rock-salt LaS (Fm-3m) by r2SCAN+D4 (remark: the same as without the splitting, since it is a metal in r²SCAN+D4) => highest Γ phonon frequency (with NAC) 262 cm⁻¹
thortveitite-type Mn2P2O7 by revPBE+D3 (remark: D3 may have made this false) => volume per atom 11.5 Å³/atom [measured: volume = 11.45 Å³/atom (diffraction)]
B1 SrS, on the r2SCAN+rVV10 structure by DD-RSH-CAM with spin-orbit coupling => calculated Eg^dir 4.76 eV [measured: smallest direct gap = 4.83 eV (NaCl structure, 2 K, at X)]
h-YMnO3 (P63cm) by PBEsol => volume per atom 12.1 Å³/atom [measured: volume = 12.49 Å³/atom (diffraction)]
beta-Na2S2 (P63/mmc) by BLYP => ΔEf -0.94 eV per atom [measured: formation enthalpy = -398 kJ/mol (powder, 298.15 K, experimental value quoted from the National Bureau of Standards tables)]
thiospinel ZnCr2S4 by r2SCAN+D3 (remark: D3 may have made this false) => unit cell dimension a 9.967 Å [measured: a = 9.94 Å (H1_1 (spinel type), diffraction)]
wittichenite BiCu3S3 by rVV10 => ΔEf -0.24 eV per atom [measured: formation enthalpy = -210 kJ/mol (at 298 K, by electromotive force measurements)]
monoclinic Gd(NO3)(OH)2 (P21) by optB86b-vdW (remark: in its own antiferromagnetic order) => magnetization M 0.00 μB/atom